Calculated properties

Task: estimate the GGA-PBEsol result for a Bi atom occupying a Nb lattice site (BiNb) (site 1 of 2) in Nb2GeO6 (Cc, No. 9) (25% Bi).
Answer: calculated HOMO-LUMO gap 0.353 eV

Task: estimate the revTPSS result for a neutral Pd vacancy in V3Pd2 (I4/mmm) (25-atom cell).
Answer: average DOS within approximately ±0.4 eV of the Fermi level 0.942 states/eV per atom

Q: What does SOGGA give for Mg6Ga5N (R-3c)?
A: The average DOS within approximately ±0.4 eV of the Fermi level is 0.279 states/eV per atom.

Task: estimate the HSE06+D3(BJ) result for a Sn atom occupying a Zr lattice site (SnZr) in zirconium pentatelluride (ZrTe5) (Cmcm, No. 63) (1 in 6) (remark: doubtful).
Answer: substitution energy 4.69 eV

Task: estimate the HSE result for a (10-10)-oriented Ga6Ni2Co surface (P-3m1, No. 164) (3.5 Å film).
Answer: average DOS within approximately ±0.2 eV of the Fermi level 0.347 states/eV per atom

Task: estimate the MACE-MPA-0 (machine-learned potential) result for a (100)-oriented scheelite-type potassium perruthenate surface (8.5 Å film).
Answer: surface energy σ 0.19 J/m2

Task: estimate the rVV10 result for a sheet of RhGaSe3 (P21/m) (2 layers).
Answer: calculated band-gap energy 0.64 eV

Q: What does r²SCAN give for La8AgGa2 (P-1)?
A: The average DOS within approximately ±0.4 eV of the Fermi level is 1.062 states/eV per atom.

Task: estimate the LDA+SOC result for a Be atom occupying a Pd lattice site (BePd) (next to 2 Pd and 8 Ti) in Pd5Ti3 (P4/mmm, No. 123) (20% Be).
Answer: average DOS within approximately ±0.4 eV of the Fermi level 0.566 states/eV per atom

Task: estimate the r²SCAN result for a (101)-oriented ZnMg4Sr5 surface (P4/mmm, No. 123) (8.0 Å film) (remark: doubtful).
Answer: average DOS within approximately ±0.2 eV of the Fermi level 1.202 states/eV per atom

Q: What does r²SCAN+rVV10 give for neutral Ar in an interstitial position (Ar(i)) in FeOsBaO6 (P312, No. 149) (27-atom cell, from the pure elements) (remark: doubtful: it includes the strain energy of another functional's geometry)?
A: The E_f is 1.70 eV.

Task: estimate the r²SCAN result for a (11-20)-oriented PtZnLa2O6 surface (R-3, No. 148) (8.5 Å film).
Answer: CBM depth below vacuum 4.72 eV

Q: What does r²SCAN give for neutral Zn on the Cr site (ZnCr) in AlCr3Zn2Se8 (R-3m, No. 166) (28-atom cell) (remark: doubtful: the moment doesn't fit the electron count, so bands are partly filled on this k-mesh)?
A: The total spin moment per cell is 14.16 μ_B and the maximum spin magnetic moment on a single atom is 3.033 μ_B.

Task: estimate the r²SCAN result for a Ti atom occupying a Cr lattice site (TiCr) in Cr3Zr2Si (P6_3/mmc, No. 194) (1 in 18).
Answer: unit cell dimension a 4.980 angstrom, cell length c 8.408 angstrom, average nearest-neighbor distance at the 6-coordinate dopant site 2.585 angstrom and ΔV_atom/V_atom 1.142 %

Task: estimate the HSE result for a (001)-oriented Rh2Ti surface (Pnma, No. 62) (15.6 Å film).
Answer: average DOS within approximately ±0.2 eV of the Fermi level 0.465 states/eV per atom

Task: estimate the PET-MAD-S 1.6 (machine-learned potential) result for InTi2N (R3m, No. 160).
Answer: atomic volume 14.4 Å³ per atom

Experiment gives Co2TiSi (Fm-3m) a formation enthalpy of -245.6 kJ/mol (powder, 298 K, high-temperature direct synthesis calorimetry).
Task: estimate the r²SCAN result for Co2TiSi (Fm-3m, No. 225).
Answer: ΔH_f -0.70 eV atom⁻¹

Q: What does GGA-PBEsol give for Pb substituting for Mo in B2 MoW (Pm-3m) (12.5% Pb)?
A: The average DOS within approximately ±0.4 eV of the Fermi level is 0.554 states/eV per atom.

Task: estimate the DFT-LDA result for a (100)-oriented GaCd2AgSe4 surface (I-42m, No. 121) (15.0 Å film).
Answer: CBM depth below vacuum 5.33 eV

Task: estimate the r²SCAN result for Hf substituting for La (site 4 of 4) in La4Au3Ag (Pm) (1 in 16).
Answer: substitution energy 1.41 eV

Task: estimate the GGA-PBEsol result for the neutral Pb vacancy (VPb) (site 1 of 4) in Pb4Mg3S3Se4 (R3m, No. 160) (42-atom cell, from the pure elements) (remark: doubtful: it relaxed to a cell whose proportions differ from the given one's by over 8%).
Answer: E_f 1.68 eV

Task: estimate the GGA-PBEsol result for GaFe4Ti5 (P4/mmm, No. 123) (remark: without LO-TO splitting).
Answer: highest optical phonon frequency at Γ 378 cm^-1

Task: estimate the HSE result for a Ga atom occupying an In lattice site (GaIn) (6-fold site) in In4MnCaSe8 (R3m, No. 160) (1 in 8).
Answer: average DOS within approximately ±0.4 eV of the Fermi level 0.062 states/eV per atom, spin polarization around the Fermi energy 92.90 % and maximum spin magnetic moment on a single atom 4.503 μ_B

Q: What does HSE06+D3 give for a 2D slab of Sb6SeTe8 (C2/m, No. 12) (2 layers)?
A: The calculated min. direct gap is 0.762 eV.